Computed values

[r²SCAN] triclinic CoCdMgAs₂O₈ (P1, #1), +1.6% biaxial strain in the (001) plane, other dimensions held: maximum local spin moment = 2.699 μB
[mTASK] C8H20AsLiO4 (C2/c), at 3 GPa: maximum local spin moment = 0.833 μB
[HSE06] VIn3O6 (R3), spins alternating (10-10) planes: maximum local spin moment = 1.843 μB
[TASK] orthorhombic VMgO₃ (Cmcm, #63), +0.8% biaxial strain in the (100) plane: maximum local spin moment = 1.136 μB
[HSE06] cubic CoUBa₂S₆ (Fm3̄m, #225): maximum local spin moment = 1.066 μB
[r2SCANh] hexagonal CmCl₃ (P6₃/m, #176), +3.6% shear strain between [11-20] and [1-100]: maximum local spin moment = 6.558 μB
[LDA] Sr2NiWO6 (I4/m): maximum local spin moment = 1.538 μB; vs expt.: ordered moment = 1.9 μB (for Ni, give or take 0.2, at 1.5 K, by neutron diffraction, on a powder)
[HSE06] beta-uranous-uranic oxide: maximum local spin moment = 0.867 μB